Rb4B9S9 (P-1): calculated and measured properties

Volume: calculated: r2SCAN 22.62 Å³/atom | measured: 22.12 Å³/atom (diffraction)